First-principles data

O6Ta2Zn (C2/m) / HSE06 / theoretical direct band gap: 5.73 eV / theoretical band gap with SOC: 5.61 eV / theoretical minimum direct band gap with spin-orbit coupling: 5.70 eV [measured: O6Ta2Zn (Pbcn): band gap = 4.36 eV]
Cs2HfHo2Te6 (C2/m) / HSE06 (remark: 4f levels left out) / theoretical direct band gap: 2.04 eV / theoretical band gap with SOC: 1.12 eV / theoretical minimum direct band gap with spin-orbit coupling: 1.67 eV
Am2O7Ru2 (Fd-3m) / HSE06 / theoretical direct band gap: 0.49 eV
SrGa2S4 (I422) / HSE06 / theoretical direct band gap: 4.09 eV / theoretical band gap with SOC: 3.87 eV [measured: SrGa2S4 (orthorhombic layered, Fddd): band gap = 3.93 eV (powder, UV-vis-NIR diffuse reflectance)]